First-principles data

ordered AlAs<sub>0.8</sub>P<sub>0.2</sub> in Cmc2<sub>1</sub>, #36 | r2SCAN meta-GGA | formation energy from the elements: -0.6 eV per atom
Ca<sub>3</sub>SiO<sub>5</sub> in P4/ncc, #130 | r2SCAN meta-GGA | formation energy from the elements: -3.3 eV per atom [measured: Ca3SiO5 (phase not stated): formation enthalpy -3.336 eV/atom (298 K)]
ThPoO<sub>4</sub> in P4/mmm, #123 | r2SCAN meta-GGA | formation energy from the elements: -2.6 eV per atom
CrB-type YSi | DFT (PBE) | formation energy from the elements: -0.9 eV per atom [measured: formation enthalpy -135 kJ/mol (298 K)]
Si2(CN2)N2 in Aea2 | r2SCAN meta-GGA | formation energy from the elements: -0.8 eV per atom
BaInSiH in R3m, #160 | r2SCAN+rVV10 | formation energy from the elements: -0.5 eV per atom
PbCu<sub>2</sub>SiS<sub>4</sub> in Cc, #9 | r2SCAN meta-GGA | formation energy from the elements: -0.5 eV per atom
ScCu<sub>2</sub> in I4/mmm, #139 | r2SCAN meta-GGA | formation energy from the elements: -0.2 eV per atom
ZnNH in P2<sub>1</sub>3, #198 | r2SCAN meta-GGA | formation energy from the elements: -0.2 eV per atom
RbYSe<sub>2</sub> in R-3m, #166 | r2SCAN+rVV10 | formation energy from the elements: -2.0 eV per atom
Ra<sub>2</sub>Sc<sub>2</sub>O<sub>5</sub> in I4/mmm, #139, treated as non-magnetic | r2SCAN meta-GGA | formation energy from the elements: -3.3 eV per atom
Sr<sub>3</sub>Br<sub>5</sub>Cl in P4/nmm, #129 | r2SCAN+rVV10 | formation energy from the elements: -2.5 eV per atom
PdP3 in Im-3 | r2SCAN meta-GGA | formation energy from the elements: -0.3 eV per atom
HoNiTe2 in P-3m1 | r2SCAN meta-GGA | formation energy from the elements: -0.9 eV per atom
pyrite PtP<sub>2</sub> | r2SCAN meta-GGA | formation energy from the elements: -0.8 eV per atom
TlZrF<sub>5</sub> in P2<sub>1</sub>/c, #14 | r2SCAN meta-GGA | formation energy from the elements: -3.5 eV per atom
CdZn25OS25 in R3 | HSE06 hybrid DFT | formation energy from the elements: -1.0 eV per atom
RaNi<sub>12</sub>B<sub>6</sub> in Cmcm, #63 | r2SCAN meta-GGA | formation energy from the elements: -0.2 eV per atom
Sc<sub>5</sub>Ga<sub>3</sub> in P6<sub>3</sub>/mcm, #193 | DFT (PBE) | formation energy from the elements: -0.5 eV per atom [measured: formation enthalpy -475.2 kJ/mol (powder, 298 K, direct synthesis calorimetry)]
BiRu<sub>2</sub>Mo<sub>4</sub>Se<sub>8</sub> in P-1, #2 | r2SCAN+rVV10 | formation energy from the elements: -0.5 eV per atom
Y<sub>3</sub>PdAg<sub>2</sub>In<sub>3</sub> in P-6m2, #187 | r2SCAN meta-GGA | formation energy from the elements: -0.6 eV per atom
HfCoGa<sub>5</sub> in P4/mmm, #123 | r2SCAN meta-GGA | formation energy from the elements: -0.3 eV per atom
BaZnBr<sub>4</sub> in I4<sub>1</sub>/a, #88 | r2SCAN+rVV10 | formation energy from the elements: -1.8 eV per atom
YSnSbO<sub>6</sub> in P312, #149 | r2SCAN meta-GGA | formation energy from the elements: -2.4 eV per atom
LaIr<sub>2</sub>As<sub>2</sub> in P4/nmm, #129 | r2SCAN meta-GGA | formation energy from the elements: -0.9 eV per atom
1T-PtS<sub>2</sub> in P-3m1, #164 | r2SCAN+D4 | formation energy from the elements: -0.5 eV per atom [measured: formation enthalpy -110.1 kJ/mol (298 K)]
LuNi2Ga in Fm-3m | r2SCAN meta-GGA | formation energy from the elements: -0.5 eV per atom
Ni2In-type CaH<sub>2</sub> in P6<sub>3</sub>/mmc, #194 | r2SCAN meta-GGA | formation energy from the elements: -0.6 eV per atom [measured: CaH2 (orthorhombic, Pnma): formation enthalpy -181.5 kJ/mol]
MgRu<sub>2</sub>Sn in Fm-3m, #225 | r2SCAN meta-GGA | formation energy from the elements: -0.1 eV per atom
ThCr2Si2-type BaRh<sub>2</sub>As<sub>2</sub> in I4/mmm, #139 | r2SCAN meta-GGA | formation energy from the elements: -0.9 eV per atom
NbRuAs in Pnma, #62 | DFT (PBEsol) | formation energy from the elements: -0.5 eV per atom
Ni<sub>2</sub>RuZnGa<sub>2</sub> in Amm2, #38 | r2SCAN meta-GGA | formation energy from the elements: -0.3 eV per atom